With PBEsol, we obtain for the Mo-Hg compound MoHg₆ in Fm3̄m, cubic an energy of formation of 0.18 eV per atom.
Calculations on Sr₂ZrSnO₆ (strontium zirconium tin oxide) in C2/m, monoclinic with r2SCAN+rVV10 (remark: doubtful) yield a hole mass (harmonic mean over directions) of 2.071 m_e.
With PBE, we obtain for ordered Sn₀.₃₇₅Si₀.₆₂₅ in Pm, monoclinic an energy of formation of 0.14 eV per atom.
Calculations on ordered Na₀.₅Rb₀.₅SnI₃ in P4/mmm, tetragonal with PET-OMat-S (machine-learned potential) yield an energy of formation of -0.89 eV per atom.
Calculations on Lu₂Pb₂O₇ (lutetium lead oxide) in C2/m, monoclinic with SevenNet-l3i5 (machine-learned potential) yield a bulk modulus of 86 GPa.
Calculations on BaCoCO2 in P4/mmm (on the lattice of SrCoCO2) with PBEsol yield a density of states within about 0.2 eV of the Fermi level of 0.706 states/eV per atom, a spin polarisation near the Fermi level of -39.91 % and a largest spin moment on one atom of 0.695 μB.
Calculations on Cs2CdSe2O6 in R-3m with LDA yield a lattice constant a of 5.752 Å, a lattice constant c of 20.16 Å, a density of 5.450 g/cm³, a mean distance to the nearest neighbour of 2.013 Å, a shortest distance from Cd to its first shell of neighbours of 2.305 Å and a longest distance from Cd to its first shell of neighbours of 2.305 Å. In the lab, Cs2CdSe2O6 (R-3m) shows a = 5.825, c = 20.801 Å (298 K, diffraction).
Calculations on stannite CZGS with PBEsol yield an energy of formation of -0.49 eV per atom.
Calculations on NdLaAl₂Si₂ (neodymium lanthanum aluminum silicide) in Imm2, orthorhombic with PBE yield a density of states within about 0.2 eV of the Fermi level of 2.923 states/eV per atom, a spin polarisation near the Fermi level of 88.55 % and a largest spin moment on one atom of 3.110 μB.
With r²SCAN, we obtain for InNaO (indium sodium oxide) in P4/mmm, tetragonal (+1% equibiaxial strain in (001), other strain components zero) a density of states within about 0.2 eV of the Fermi level of 0.200 states/eV per atom.
With PBEsol+D3, we obtain for wurtzite gallium(III) arsenide in P6₃mc, hexagonal (biaxially strained by +2% in the (101̄0) plane) (remark: doubtful: the gap is so narrow that the bands may be crossed or inverted) a theoretical band gap of 0.10 eV. Experimentally, unstrained GaAs (phase not stated) has a band gap of 1.4 eV (direct, absorption edge).
With PBE, we obtain for Sc3In2N5 in I4/mmm a mean electron mass of 0.27 electron masses.
Calculations on ordered Hf₀.₅Zr₀.₅SSe in P3̄m1, trigonal (+1% uniaxial deformation along [11̄00]) with HSE06@PBE yield a theoretical band gap of 0.98 eV.
Calculations on ordered MgGe₀.₅Si₀.₅O₃ in R3, rhombohedral (+1% equibiaxial strain in (0001), other strain components zero) with r²SCAN yield a hole mass (harmonic mean over directions) of 2.371 m_e.
Calculations on PbSiO₄ in I4̄m2, tetragonal with PBEsol yield a density of 6.791 g/cm³, a mean distance to the nearest neighbour of 1.850 Å, a lattice constant a of 3.816 Å, a lattice constant c of 10.05 Å and a mean distance from the Pb site to its 6 nearest neighbours of 2.126 Å.
Calculations on MnP-type FeAs in Pnma with PET-OMat-S (machine-learned potential) (remark: not the ground state) yield an energy of formation of -0.20 eV per atom. In experiments on FeAs (Pnma), the formation enthalpy is -43.51 kJ/mol (westerveldite, 298.15 K).
With GLLB-SC, we obtain for ordered MoSe₀.₅Te₁.₅ in P3m1, trigonal (+1% uniaxial deformation along [112̄0]) a theoretical band gap of 0.89 eV.
Calculations on Hf3MoC4 in R-3m (+1.5% biaxial strain in the (0001) plane) with PBEsol yield a lattice constant a of 3.252 Å, a lattice constant c of 31.07 Å, a density of 11.90 g/cm³, a mean distance to the nearest neighbour of 2.271 Å, a shortest distance from Hf to its first shell of neighbours of 2.298 Å and a longest distance from Hf to its first shell of neighbours of 2.303 Å.
Calculations on TaPtGe (tantalum platinum germanide) in P4/nmm, tetragonal with PBEsol yield a density of states within about 0.2 eV of the Fermi level of 0.668 states/eV per atom.
With PBEsol, we obtain for the W-Cu-Al compound WCu₂Al in Fm3̄m, cubic a volume of 13.3 Å³ per atom.
With r²SCAN, we obtain for InBAsBi in R3m, rhombohedral (in the unit cell of InBAsSb) (remark: doubtful) a density of states within about 0.2 eV of the Fermi level of 0.028 states/eV per atom.
With PBE, we obtain for cubic germanium monosulfide in Fm3̄m, cubic a density of 4.343 g/cm³, a mean distance to the nearest neighbour of 2.715 Å, a lattice constant a of 5.430 Å and a mean distance from the S site to its 6 nearest neighbours of 2.715 Å. In the lab, GeS (amorphous) shows a density of 3.31 g/cm³.
With GLLB-SC, we obtain for Sr₂PbTiO₆ (strontium lead titanium oxide) in P4mm, tetragonal (+1% uniaxial deformation along [100]) a theoretical smallest direct gap of 2.703 eV.
With PBE, we obtain for L10 iron platinum a density of 14.90 g/cm³, a mean distance to the nearest neighbour of 2.695 Å, a lattice constant a of 2.724 Å, a lattice constant c of 3.769 Å and a mean distance from the Fe site to its 12 nearest neighbours of 2.705 Å. In experiments on it, a = 2.722, c = 3.7 Å. In experiments on FePt (tetraferroplatinum, P4/mmm), the density is 15.07 g/cm³.